Simulation summary

hcp Os by PBE+rVV10L => ρ0 × λ (∥ c) 4.381 10⁻¹⁶ Ω m²
MgGeN2 in P3m1, trigonal by PBEsol+SOC (remark: doubtful: it includes the strain energy of another functional's geometry) => ΔHf -0.47 eV atom⁻¹
AlIn2P3 in I-4m2, tetragonal by PET-OMAD-S (machine-learned potential) => mean phonon thermal conductivity κph at a temperature of 300 K 29.21 W/m-K, lattice thermal conductivity perpendicular to the c axis at room temperature 32.45 W/m-K, lattice thermal conductivity (κxx + κyy + κzz)/3 at room temperature with one isotope per element 29.29 W/m-K
bcc K, at 6 GPa by DFT-PBEsol => DOS within ~0.2 eV of EF 0.721 states/eV per atom, mean magnitude of the group velocity on the Fermi surface 7.011 10⁵ m/s, G_VRH 3.29 GPa, Hill Young's modulus EH 9.38 GPa, C11 22.84 GPa, C12 20.47 GPa; vs measured: K (Im-3m) at ambient pressure: C12 3.18 GPa (single crystal, 298 K); K (bcc, Im-3m) at ambient pressure: shear modulus 1.3 GPa, Young's modulus 3.53 GPa; K (cubic, Im-3m) at ambient pressure: C11 3.7 GPa (single crystal, 295 K)
TaAs in I41md by PET-OMAD-S (machine-learned potential) (remark: without LO-TO splitting) => highest Γ-point phonon frequency 264 1/cm; vs measured: highest zone-centre phonon 260.9 cm⁻¹ (non-centrosymmetric body-centred tetragonal, single crystal, 300 K, polarized Raman scattering)
chalcopyrite InCuTe2 by DFT-HSE06 => calculated energy band gap 0.69 eV; vs measured: band gap 0.96 eV (chalcopyrite, 300 K)
C in R-3m, rhombohedral, -3% biaxial strain in the (0001) plane by rev-vdW-DF2 => strain perpendicular to the (0001) plane -0.825 %
Hf2Si in I4/mcm, tetragonal by DFT-PBEsol => DOS within ~0.2 eV of EF 0.408 states/eV per atom, isotropically averaged Drude plasma energy 3.616 eV, ωp (basal plane) 2.797 eV, Drude plasma frequency for light polarized along c 4.857 eV, bulk resistivity × MFP, directional mean 18.84 10⁻¹⁶ Ω m², ρλ figure of merit for basal-plane transport 29.22 10⁻¹⁶ Ω m²
ZnSe, +2% biaxial strain in the (001) plane, other dimensions held by AM05 => calculated energy band gap 1.17 eV; vs measured: unstrained ZnSe (cubic, F-43m): band gap 2.8 eV
ordered Mg0.5Zn0.5Se in P3m1, trigonal by DFT-PBEsol => a-axis length 4.081 angstrom, lattice parameter c 6.707 angstrom, theoretical density 4.251 g/cc, mean NN distance 2.472 angstrom, shortest Mg–X distance (X in the first shell) 2.526 angstrom, first-shell Mg bond distance (max.) 2.581 angstrom
L12 Al3Zr in Pm-3m, cubic by DFT-r2SCAN => electron-phonon coupling parameter 0.404, electron MFP at room temperature 10.13 nm
ZnMgSSe in P3m1, trigonal by GW (G0W0 from PBE) => calculated Eg^dir 3.104 eV